Calculated properties

Q: What does PBEsol give for α-AlF3 in R-3c?
A: The arithmetic mean of the Voigt and Reuss shear moduli is 62.56 GPa, the E_VRH is 124.3 GPa, the C11 is 110.7 GPa, the C12 is -40.89 GPa, the C13 is 29.06 GPa and the C33 is 169.3 GPa.

Task: estimate the PBEsol result for hexagonal tungsten tetraboride (WB4) in P63/mmc.
Answer: mean atomic volume 8.2 A^3/atom

Q: What does HSE06 give for tetragonal Au1 Cu1 In4 in P4/mmm?
A: The E_form is -0.16 eV atom⁻¹.

Task: estimate the LDA result for Na4AuBr2Cl in P2/m.
Answer: mean atomic volume 23.0 A^3/atom

Task: estimate the HSE06 result for BaVZnF6 in P312.
Answer: maximum site-projected spin moment 2.451 μ_B

Measurements on MnO (Fm-3m) find a volume of 10.98 Å³/atom (diffraction).
Task: estimate the r²SCAN0 result for orthorhombic manganous oxide (MnO) in Cmc21.
Answer: mean atomic volume 13.1 A^3/atom

In experiments on Ag5 Sr1 (hexagonal, P6/mmm) at ambient pressure, the density is 8.16 g/cm³.
Task: estimate the r2SCAN result for cubic Ag5 Sr1 in F-43m (pressurized to 1.5 GPa).
Answer: unit-cell edge length a 7.887 angstrom, ρ_calc 8.488 g/cm3, ⟨d_NN⟩ 2.938 angstrom, shortest Sr–neighbor distance in the first coordination shell 3.272 angstrom, distance from strontium to the furthest atom in its first coordination sphere 3.415 angstrom and ΔV/V_0 -2.021 %

Task: estimate the r²SCAN+rVV10 result for orthorhombic Ni2 W1 in Immm.
Answer: mean atomic volume 12.0 A^3/atom

Task: estimate the rev-vdW-DF2 result for InCl in Cmcm.
Answer: calculated E_gap 1.20 eV

Task: estimate the r2SCAN result for monoclinic Br4 In1 Na2 Tl1 in P2/m ([100] axis strained uniaxially by +3%).
Answer: lowest zone-centre optic mode frequency (negative when imaginary) 30.17 cm^-1

Task: estimate the PBEsol result for cubic B1 O6 Ru1 Sr2 in Fm-3m (remark: not the ground state; doubtful).
Answer: mean atomic volume 10.1 A^3/atom

Task: estimate the LDA result for Pb2SeTe in R-3m.
Answer: mean atomic volume 29.5 A^3/atom